At the r²SCAN level, a K_Sr center in SrRh2B2N (space group I4/mmm) (1 in 5) shows a lattice constant a of 3.841 Å, a lattice constant c of 10.20 Å, a mean distance from the doped site to its 4 nearest neighbours of 2.772 Å and a change in volume per atom of -0.083 %.
According to r²SCAN, Pd5HgAs (space group P4/mmm) has a lattice constant a of 4.016 Å and a lattice constant c of 7.076 Å.
Experiment gives YCrO3 (Pnma) a = 5.52, b = 7.53, c = 5.239 Å (orthorhombic perovskite, 300 K, Pnma setting, neutron powder diffraction, on the paper's own axes) and a density of 5.746 g/cm³ (perovskite, from unit-cell volume). According to r²SCAN, YCrO3 (space group Pnma) (remark: not the ground state) has a lattice constant a of 5.548 Å, a lattice constant b of 7.552 Å, a lattice constant c of 5.246 Å, a density of 5.708 g/cm³, a mean distance to the nearest neighbour of 2.037 Å and a shortest distance between two atoms of 1.983 Å.
At the r²SCAN level, a Ta_Nb center in NbB3 (space group C2/c) (8.33% Ta) shows a lattice constant a of 5.346 Å, a lattice constant b of 3.078 Å, a lattice constant c of 16.83 Å, a mean distance from the doped site to its 12 nearest neighbours of 2.443 Å and a change in volume per atom of -0.092 %.
At the HSE level, a Se_O center in argutite (germanium dioxide) (1 in 32) shows a lattice constant a of 4.490 Å, a lattice constant c of 2.880 Å, a mean distance from the doped site to its 3 nearest neighbours of 2.234 Å and a change in volume per atom of 4.370 %.
According to r²SCAN, YCo2AlC (space group Cmcm) has a lattice constant a of 3.812 Å, a lattice constant b of 10.53 Å and a lattice constant c of 6.770 Å.
In the lab, Ti5Ge3 (P63/mcm) shows a = 7.556, c = 5.223 Å (polycrystal, powder XRD). At the r²SCAN level, Ti5Ge3 (space group P63/mcm) shows a lattice constant a of 7.547 Å and a lattice constant c of 5.198 Å.
According to GGA-PBEsol, Pd substituting for Co (site 1 of 2) in NbWCo6 (space group P-6m2) (1 in 18) has a lattice constant a of 5.106 Å, a lattice constant c of 4.096 Å, a mean distance from the doped site to its 12 nearest neighbours of 2.576 Å and a change in volume per atom of 1.918 %.
At the r²SCAN level, ScMo5 (space group C2/m) shows a lattice constant a of 10.17 Å, a lattice constant b of 3.181 Å, a lattice constant c of 6.375 Å, a density of 8.907 g/cm³, a mean distance to the nearest neighbour of 2.712 Å and a β of the conventional cell of 108.5 °.
At the r²SCAN level, an Ag_Li center in ferroelectric lithium niobate (1 in 8) shows a lattice constant a of 5.212 Å, a lattice constant c of 13.90 Å, a mean distance from the doped site to its 6 nearest neighbours of 2.454 Å and a change in volume per atom of 3.068 %.
At the r²SCAN level, a Pb_Ga center (site 2 of 5) in ordered GaAs0.8Sb0.2 (space group Cm) (1 in 15) shows a lattice constant a of 7.160 Å, a lattice constant b of 4.133 Å, a mean distance from the doped site to its 4 nearest neighbours of 2.746 Å and a change in volume per atom of 3.176 %.
At the r²SCAN level, a Sb_As center (site 3 of 4) in In3GaP2As2 (space group R3m) (1 in 12) shows a lattice constant a of 4.181 Å, a lattice constant c of 82.24 Å, a mean distance from the doped site to its 4 nearest neighbours of 2.698 Å and a change in volume per atom of 0.991 %.
At the r²SCAN level, a Bi_P center in tantalum phosphide (space group I41md) (1 in 18) shows a lattice constant a of 3.348 Å, a lattice constant c of 11.51 Å, a mean distance from the doped site to its 6 nearest neighbours of 2.706 Å and a change in volume per atom of 2.350 %.
At the r²SCAN level, Ni3In4 (space group C2/m) shows a lattice constant a of 12.29 Å, a lattice constant b of 4.147 Å, a lattice constant c of 5.181 Å, a density of 8.429 g/cm³, a mean distance to the nearest neighbour of 2.593 Å and a β of the conventional cell of 108.5 °.
According to r²SCAN+rVV10, WMo3Se2Te6 (space group Cm) has a lattice constant a of 28.46 Å, a lattice constant b of 3.481 Å and a lattice constant c of 6.030 Å.
At the r²SCAN level, ordered Ta0.25Nb1.75N (space group P3m1) shows a lattice constant a of 3.124 Å and a lattice constant c of 19.38 Å.